Formula	Symmetry	System	observed	Theory	Volume [Å³ per atom]
MnCo4Si3	P4/mmm	-	-	r2SCAN	10.7
AgBi2Te4	P3m1, trigonal	-	-	r²SCAN+rVV10	31.5
Zn3O2(CO3)	Pbam	-	-	r²SCAN+rVV10	9.9
Mn3Ni4Sc20	Amm2, orthorhombic	-	-	r2SCAN	20.9
BiMnRhSe4	R3m, rhombohedral	-	-	r²SCAN+rVV10	22.3
In4O5W	P21/c, monoclinic	-	-	r2SCAN	16.6
ScVF6	Fm-3m	-	-	r²SCAN+U	15.4
As4Ca2Fe3Rh	P42/mcm, tetragonal	-	-	PBEsol	16.2
B2O5Si	Pbam, orthorhombic	-	-	r2SCAN	7.6
Li8Mn3GeO9	P31m	-	-	r²SCAN+U	10.7
Br7MoTc	P-1, triclinic	-	-	r²SCAN+rVV10	31.5
CFGaO3	P21/c, monoclinic	-	-	r²SCAN+rVV10	10.0
Bi2MoO5	Pc, monoclinic	-	-	r²SCAN+rVV10	15.2
CaSeO3	R3c	-	-	r2SCAN	14.6
AsCuF7Sr	P-1, triclinic	-	-	r²SCAN+rVV10	14.0
Tl4SiO4 (thallium orthosilicate)	P213, cubic	-	-	r2SCAN	21.2
CoCu2O5Sb	C2, monoclinic	-	-	r²SCAN+U+rVV10	11.4
N4Nb5	P321, trigonal	-	-	r2SCAN	11.8
Mg2Se4W	P21/c, monoclinic	-	-	r²SCAN+rVV10	22.7
MnP-type cobalt arsenide	-	-	volume 13.52 Å³/atom (diffraction)	r2SCAN	13.2
Fe2VO4 (vanadium ferrite)	Imma, orthorhombic	-	-	r²SCAN+U	10.8
Se5Zr3	P21, monoclinic	-	-	r²SCAN+rVV10	24.1
CrMoN5Sc2	C2/m, monoclinic	-	-	r2SCAN	11.5
Ca3Pm3TlGeN2	R-3m	-	-	r²SCAN+rVV10	23.2
LiO6PaU	P3112, trigonal	-	-	r2SCAN	12.2
B3Zr7	R-3m, rhombohedral	-	-	r2SCAN	17.6
LiNiMnRuO6	R3	-	-	r²SCAN+U	9.8
CCoFO3	P-1, triclinic	-	-	r²SCAN+U+rVV10	11.4
FeN2Sr	P21, monoclinic	-	-	r²SCANh	14.7
GeInN3Sn	Pmn21, orthorhombic	no spin	-	r²SCAN+rVV10	15.1
CoGa2Te6V	P-3m1, trigonal	-	-	HSE06+D3	26.2
Ir2NiO5	Cm, monoclinic	-	-	r²SCAN+U	10.3